Calculated properties

Formula, Space group, Case, measured, Theory, Result
TiCu(11-20) surface, "P-6m2, hexagonal", 4.1 Å film, -, DFT-PBE, density of states within about 0.2 eV of the Fermi level 1.353 states/eV per atom
Si3Ge2Sn, "P3m1, trigonal", -, -, DFT-PBEsol, volume 23.2 Å³ per atom
Pt9AuHg2P2, Cm, close pair, -, DFT (r2SCAN), density of states within about 0.4 eV of the Fermi level 0.319 states/eV per atom; interaction energy of the pair (negative for attraction) 0.428 eV
Al2B4P5N, "C222, orthorhombic", -, -, DFT-PBEsol, energy of mixing from AlB2N3 and AlB2P3 in the I-4m2 structure 252.1 meV/atom
A-type Y2O3, P-3m1, "(0001) surface, 5.8 Å film", -, BLYP, ionization potential 6.01 eV
ordered Mg0.5Cd0.5Te(11-20) surface, "R3m, rhombohedral", 7.0 Å film, -, DFT-PBEsol, ionization potential 5.46 eV
2H-tungsten disulfide, -, "2D sheet, 4 layers", "WS2 (R3m): ionisation energy 5.74 eV (film, 1 layer)", HSE06@PBE, ionization potential 5.32 eV
ScAlGa2O6, Cm, -, -, MACE-MPA-0 (machine-learned potential), volume 10.7 Å³ per atom